1. CsSnH₃ (R3m), (112̄0) slab: r²SCAN+rVV10 ionisation energy 4.30 eV
2. NH₄H₂PO₄ (P2₁2₁2₁): r²SCAN+rVV10 ΔEf -1.28 eV atom⁻¹; vs experimental value: NH4H2PO4 (I-42d): formation enthalpy = -346.75 kcal/mol (298 K)
3. wurtzite AlN: r2SCAN ΔEf -1.63 eV atom⁻¹; vs experimental value: formation enthalpy = -318 kJ/mol (298 K, Kubaschewski thermochemical tables)
4. Li₂CaH₄ (Pnma): DD-RSH-CAM calculated electronic band gap 5.56 eV
5. NdGdO3 (Pna21): HSE06, on the structure from r²SCAN, of the electrons alone, at long wavelengths index of refraction (n) 2.008, n_max − n_min 0.052
6. GaAl4As5 (P21), temperature: 300: r2SCAN c-axis κ_lat at 300 K from first-principles Boltzmann transport (r²SCAN) 36.79 W/(m·K)
7. Mn3Ni2Zn (C2/m), (310) surface: r2SCAN work function 4.64 eV
8. Cd₃InAsS₃ (P3m1): r²SCAN+rVV10 shear modulus G 19 GPa, Young's modulus (Y) 52 GPa
9. BaCuO₂ (Cmcm), start: r²SCAN: spin-polarised G0W0 from r²SCAN E(lowest empty d) − E_CBM (G0W0, r2SCAN starting point) 0.00 eV
10. GaAlSi₂As₂ (P6₃mc): HSE06 smallest HSE06 direct gap between the first and second conduction bands near the band edge (up to 5 eV) 0.00 eV, limited electron density-of-states effective mass (HSE06) 2.15 m_0
11. Cs₂RbGaOS₂ (P2₁/c), temperature: 300: HSE06 HSE06 BTE lattice thermal conductivity κL in the best-conducting direction at 300 K 0.40 W/(m·K), isotropic average of κl at 300 K in the absence of isotopic disorder (HSE06 Boltzmann transport calculation) 0.36 W/(m·K), fraction of the scattering of heat-carrying phonons arising from four-phonon (4ph) processes in an HSE06 Boltzmann transport calculation at 300 K 17.7 %, κ-weighted median phonon MFP (HSE06, BTE, 300 K) 8.2 nm, κph(300 K) along a from HSE06 Boltzmann transport calculations 0.38 W/(m·K), bb component of the lattice thermal conductivity tensor at 300 K (BTE with HSE06 force constants) 0.32 W/(m·K)
12. YZnAsO (R-3m): r²SCAN+rVV10 mass per unit volume 5.92 g/cm^3, energy relative to competing phases 14 meV/atom, cohesive energy 5.04 eV atom⁻¹
13. OsAsSe (P2₁/c): r²SCAN+rVV10 shear modulus G 110 GPa, Young's modulus (Y) 270 GPa
14. Mo₄Al₃Ge₅ (P3₂12): Meep, on r²SCAN WGP extinction ratio at 365 nm 53.5 dB, transmission of the wire grid at 365 nm 59 %
15. L10 ZrHg, spin-orbit: if heavy: Eliashberg theory (on r²SCAN's linear response, with PBEsol's spin-orbit correction) clean-limit coherence length (r2SCAN, with any SOC correction) 808 nm, r2SCAN λ⟨ω²⟩ with spin-orbit correction where applied 88 meV²
16. SrSn₃O₄ (P6̄2c): HSE06 calculated electronic band gap 2.39 eV
17. MgSb2 (I4122), temperature: 300, bands: hse06, carriers: holes, doping: 19: AMSET without the carriers' screening of phonons (r²SCAN's bands fitted to HSE06's, with spin-orbit coupling) Seebeck coefficient calculated with AMSET at 300 K and a hole concentration of 10¹⁹ cm⁻³ 308 μV K⁻¹, AMSET power factor S²σ at optimal hole doping at 300 K 38.8 μW/(cm K²), p-type PF_max (AMSET, best axis, 300 K) 42.0 μW/(cm K²), best-to-worst-axis S²σ ratio at 300 K from AMSET, at the hole concentration that maximises the best-axis S²σ 1.3, dimensionless figure of merit at 300 K, optimized over hole concentration, for an assumed phonon thermal conductivity 0.67
18. Cs₅SnBi₂P (Pnma): r²SCAN+rVV10 ΔEf -0.54 eV atom⁻¹
19. In₂S₃ (R3̄m): HSE06 calculated electronic band gap 1.66 eV; vs experimental value: In2S3 (beta, tetragonal, I41/amd): band gap = 2.0 eV (single crystal, optical absorption)
20. MgTe (R3̄m): HSE06 calculated minimum vertical gap between the valence and conduction bands 2.45 eV; vs experimental value: MgTe (F-43m): band gap = 3.6 eV
21. InBr₃ (P3̄): r2SCAN mass per unit volume 4.83 g/cm^3, energy relative to competing phases 57 meV/atom, cohesive energy 2.56 eV atom⁻¹; vs experimental value: InBr3 (C2/m): cohesive energy = 2.59 eV per atom (heats of formation); InBr3 (monoclinic, C2/m): density = 4.74 g/cm³
22. BaKrF8 (P422): r²SCAN+rVV10 mass per unit volume 4.42 g/cm^3, energy relative to competing phases 304 meV/atom, cohesive energy 1.95 eV atom⁻¹
23. PrBr2 (I4/mmm), (001) surface: r²SCAN+rVV10 surface energy per unit area 0.15 J/m^2
24. CaBe₂Zn₉ (I4₁/amd): r2SCAN ΔEf -0.16 eV atom⁻¹